Simulation summary

[AM05] CaNiF6 [No. 148], uniaxially strained by +4.5% along [1-100]: mean atomic volume = 13.9 Å³/atom
[DFT (LDA)] YTi2N3 [No. 139], at p = 4.5 GPa: mean atomic volume = 10.6 Å³/atom
[DFT-PBEsol] CaFe2Si2 [No. 139], uniaxially strained by +2% along [100]: mean atomic volume = 15.0 Å³/atom
[DFT-HSE06] TiPd2 [No. 139], uniaxially strained by +1% along [100]: mean atomic volume = 15.1 Å³/atom
[PET-OMat-S (machine-learned potential)] Sc2MnRu2Sn [No. 12]: mean atomic volume = 16.8 Å³/atom
[r2SCAN+D3(BJ)-ATM] Hg5Se4Te [R3m], -2.4% uniaxial strain along [0001]: mean atomic volume = 30.0 Å³/atom
[SOGGA] chalcopyrite BeSiN2 [I-42d]: mean atomic volume = 8.3 Å³/atom; vs experiment: BeSiN2 (Pna21): volume = 8.36 Å³/atom (diffraction)
[r2SCAN+D3(BJ)] CuAu3F8 [No. 12]: mean atomic volume = 14.2 Å³/atom